| Crystal | Space group | System | Functional | Result | experiment |
|---|---|---|---|---|---|
| orthorhombic RuCoCu2Al5 | Imm2 | - | GGA-PBEsol | volume 15 Å³ per atom | - |
| monoclinic InAl4AsSb3P | Cm | - | GGA-PBEsol | hole effective mass (harmonic mean over directions) 0.292 m_e; energy relative to the composition-weighted average of InAl4AsSb4 and InAl4AsP4 in their Imm2 forms 27.92 meV per atom | - |
| (0 0 1)-oriented B1 scandium arsenide surface | - | film 13.5 angstroms in thickness | DFT-LDA | calculated electronic band gap 0.0 eV | bulk ScAs (Fm-3m): band gap = 0 eV (metallic, no gap) |
| monoclinic HfSeTe | Cm | - | TM | DOS near EF (about ±0.4 eV) 0.191 states/eV per atom | - |